hexagonal cerium copper germanide (CeCuGe) in P63/mmc, hexagonal (-1.6% biaxial strain parallel to (0001)) was studied in DFT (r2SCAN), where its DOS within ~0.2 eV of EF equals 0.712 states/eV per atom, its electron spin polarization in an energy window around EF equals 77.05 %, its largest single-site spin moment (m_max) equals 0.957 Bohr magnetons, its strain energy per atom equals 5.641 meV per atom and its average in-plane stress (tensile positive) equals -2.534 GPa. Experiment gives unstrained CeCuGe (P63/mmc) an ordered moment of 1.11 μB (for Ce, 1.5 K, neutron powder diffraction). Within DFT-LDA, rhombohedral Pd3SeS5 in R3, rhombohedral is found to have a DOS within ~0.2 eV of EF of 0.336 states/eV per atom. Within HISS, hexagonal intermetallic YNiRh in P-6m2, hexagonal is found to have a lowest zone-centre optic mode frequency (negative when imaginary) of 125.0 cm^-1. Within hybrid DFT (HSE06), monoclinic CdIn2SiAsP3 in Cm, monoclinic is found to have an average volume per atom of 24.1 A^3/atom. half-Heusler LuNiSb (under 4 GPa pressure) was studied in DFT (r2SCAN), where its average volume per atom equals 19.4 A^3/atom. When LuNiSb (F-43m) at ambient pressure is measured, the volume is 20.04 Å³/atom (diffraction). orthorhombic titanium niobium boride (TiNbB4) in Pmma, orthorhombic (superlattice with 2/2 periodicity) was studied in DFT (PBEsol), where its calculated band gap equals 0.00 eV. Within DFT (PBEsol), tetragonal Ba4CoCuAg2N2 in I4/mmm, tetragonal (remark: without LO-TO splitting) is found to have a highest phonon wavenumber at q = 0 (without LO–TO splitting) of 813 cm^-1. cubic calcium cadmium oxide (CaCd3O4) in Pm-3m, cubic was studied in DFT (r2SCAN), where its average volume per atom equals 13.2 A^3/atom. tetragonal intermetallic CaMgAg in I4mm, tetragonal was studied in DFT (PBEsol), where its average volume per atom equals 23.7 A^3/atom. Within SevenNet-l3i5+D3(BJ) (machine-learned potential), rhombohedral magnesium bismuth telluride (MgBi2Te4) in R-3m, rhombohedral is found to have a ΔHf of -0.41 eV atom⁻¹. orthorhombic ordered ZnS0.2Te0.8 in Imm2, orthorhombic was studied in SCAN+rVV10 (remark: doubtful: the cell isn't fully relaxed), where its average volume per atom equals 26.0 A^3/atom. hexagonal lead telluride in P63/mmc, hexagonal (uniaxial [11-20] strain of +1.6%, laterally clamped) was studied in DFT (r2SCAN), where its lowest zone-centre optic mode frequency (negative when imaginary) equals -34.99 cm^-1.